Computed values

Crystal	Space group	System	Theory	Remark	Result	experiment
monoclinic NbNiPt	C2/c, #15	-	r2SCAN	-	formation energy per atom -0.5 eV/atom	-
monoclinic MgVPO2F8	Cm, #8	-	vdW-DF	-	formation energy per atom -2.9 eV/atom	-
rhombohedral Cu2InSnSb2	R3m, #160	-	rev-vdW-DF2	-	near-Fermi-level density of states (DOS, window half-width ≈ 0.2 eV) 0.426 states/eV per atom	-
tetragonal LaBiO2Br2	P4mm, #99	constrained to the LaBiO2Cl2 lattice	HSE06	-	calculated band gap 3.2 eV	-
spinel germanium nitride	-	-	r2SCAN+D3(BJ)	-	orientationally averaged electronic relative permittivity εr,∞ 6.246; directionally averaged long-wavelength refractive index 2.499; birefringence (ne − no) 0.000	refractive index 2.4 (Brillouin scattering combined with laser ultrasonics)
orthorhombic Hf2ZrN	Cmmm, #65	under uniaxial strain of -1.2% in the [010] direction	r2SCAN	-	average volume per atom 18 Å³/atom	-
LiAsF6	Fm-3m	on the lattice of LiPF6	DD-PBE0	-	calculated band gap 13.1 eV	-
tetragonal MgCuZn2	I4/mmm, #139	-	LDA	-	near-Fermi-level density of states (DOS, window half-width ≈ 0.2 eV) 0.244 states/eV per atom; average Fermi velocity 10.25 10⁵ m/s	-
scheelite-type yttrium orthovanadate	-	-	PBEsol	-	formation energy per atom -3.1 eV/atom	-
monoclinic Ge2Sn2S3Se	Cm, #8	-	SevenNet-l3i5 (machine-learned potential)	-	lowest zone-centre optic mode frequency (negative when imaginary) 51.01 1/cm	-
rhombohedral B2NSb	R3m, #160	-	MS0	-	calculated band gap 0.0 eV	-
trigonal CdZn5Se2Te4	P3m1, #156	-	PBEsol	without LO-TO splitting	highest optical phonon frequency at Γ 228 1/cm	-
monoclinic Ge2BiGaTe5	Cm, #8	constrained to the Ge2BiSbTe5 lattice	r2SCAN	-	lowest zone-centre optic mode frequency (negative when imaginary) -116.7 1/cm	-
Sn4PbSe5	I4/m	at 2 GPa	r2SCAN	-	average volume per atom 27 Å³/atom	-
B3 magnesium sulfide	-	-	LDA	-	average volume per atom 22 Å³/atom	MgS (Fm-3m): volume 17.61 Å³/atom (diffraction)
rhombohedral In4NP2As	R3m, #160	under an applied pressure of 6 GPa	SCAN	-	near-Fermi-level density of states (DOS, window half-width ≈ 0.2 eV) 0.066 states/eV per atom	-
zinc-blende aluminum arsenide	F-43m, #216	under uniaxial strain of +1.5% in the [110] direction	CHGNet 0.3.0 (machine-learned potential)	-	average volume per atom 24 Å³/atom	unstrained AlAs (F-43m): volume 22.67 Å³/atom (diffraction)
cubic Ni2SnO4	Fd-3m, #227	-	PBEsol+U	not the ground state	me* 0.25 m_0	-
rhombohedral CaPb2Br6	R-3m, #166	-	optB88-vdW	-	hole effective mass mh* harmonically averaged over directions 0.809 m_0; Voigt–Reuss–Hill shear modulus 8.35 GPa; VRH-averaged elastic modulus E 21.76 GPa; single-crystal elastic constant C11 34.30 GPa; single-crystal elastic constant C12 12.09 GPa	-
fluorite-type strontium chloride	-	under uniaxial strain of -1.6% in the [110] direction	evGW0@r2SCAN	-	calculated band gap 8.2 eV	unstrained SrCl2 (Fm-3m): band gap 7.5 eV
rhombohedral Ba3Lu4O9	R32, #155	-	HSE06	-	calculated band gap 4.8 eV	Ba3Lu4O9 (R3): band gap 5.64 eV (powder, diffuse reflectance)
tetragonal Al6PAs5	P-4m2, #115	-	PBEsol	-	formation energy per atom -0.5 eV/atom	-
trigonal Ge3S2Se3Te	P3m1, #156	-	rVV10	-	D_calc 5.081 g cm⁻³; average nearest-neighbor distance 2.616 Å; a 3.618 Å; unit-cell edge length c 18.64 Å; mean bond length between the Ge site and its 6 nearest neighbours 2.657 Å	-
tetragonal Ba2Lu2O5	P4/mmm, #123	+3% biaxial strain parallel to (001), zero out-of-plane strain	DSH+SOC	-	calculated band gap 4.7 eV	-
YAgTe2	P-3m1	-	r2SCAN+D3(BJ)-ATM	without LO-TO splitting	highest optical phonon frequency at Γ 182 1/cm	-
rhombohedral Hf2CCd	R3m, #160	constrained to the Hf2CSn lattice	PBEsol	-	intrinsic resistivity at 300 K 39 μΩ·cm	-
monoclinic Mg2Ge4Te2SSe3	Cm, #8	-	PBEsol	-	D_calc 5.276 g cm⁻³; average nearest-neighbor distance 2.682 Å; length of lattice vector b 3.997 Å; unit-cell edge length c 6.982 Å; average distance from S to its 6 nearest neighbors 2.737 Å; average distance from Te to its 6 nearest neighbors 2.916 Å	-
rhombohedral Zr2InC	R3m, #160	-	r2SCAN	-	formation energy per atom -0.8 eV/atom	-
orthorhombic Sr2HfTe4	Pbam, #55	-	r2SCAN	-	D_calc 5.804 g cm⁻³; average nearest-neighbor distance 3.008 Å; a 8.239 Å; length of lattice vector b 13.49 Å; unit-cell edge length c 4.449 Å; average Te-site bond length (first coordination sphere) 2.939 Å	-
cubic NiGaP	F-43m, #216	-	SOGGA11	-	calculated band gap 0.0 eV	-
monoclinic Fr2MnCdBrCl5	Cm, #8	-	PBEsol	-	me* 3.15 m_0	-
orthorhombic V2GeSn	Pmm2, #25	-	r2SCAN	-	formation energy per atom 0.2 eV/atom	-